We ran PET-OMat-S (machine-learned potential) on La4PdPt3Si4 in #1 (P1 order) and found that its average volume per atom is 22.4 Å^3/atom.
We ran PBEsol on Sc2AgLi in #63 and found that its average volume per atom is 19.5 Å^3/atom.
In the lab, SnO2 (rutile, P42/mnm) shows a band gap of 3.8 eV (powder, UV-vis-NIR diffuse reflectance). When fluorite-type SnO2 is calculated with HSE12, the calculated energy gap is 2.16 eV.
We ran LDA on Hg2CdSTe2 in I-4m2 and found that its average volume per atom is 30.0 Å^3/atom.
We ran OFR2 on Sc2Pb in #129 (on the lattice of Sc2Sb) and found that its density of states within about 0.2 eV of the Fermi energy is 0.625 states/eV per atom.
We ran DD-r²SCANH on CS2 in #136 (at 4.5 GPa) and found that its calculated energy gap is 3.55 eV.
When Ca2LaPt2PdGa3 in #38 is calculated with PBEsol (remark: doubtful: the result may have an error that comes from the set-up or the analysis), the average distance from the Ga site to its first coordination shell is 2.894 angstrom.
We ran r²SCAN on Cs2Ca2PAs in P4mm (on the lattice of Cs2Sr2PAs) and found that its single-crystal elastic constant C33 is 20.96 GPa, its single-crystal elastic constant C44 is 5.08 GPa, its Poisson's ratio ν_H in the Hill approximation is 0.214, its polycrystalline P-wave velocity is 2.892 km/s, its aggregate shear-wave velocity V_S is 1.744 km/s and its Θ_D (elastic) is 167.3 K.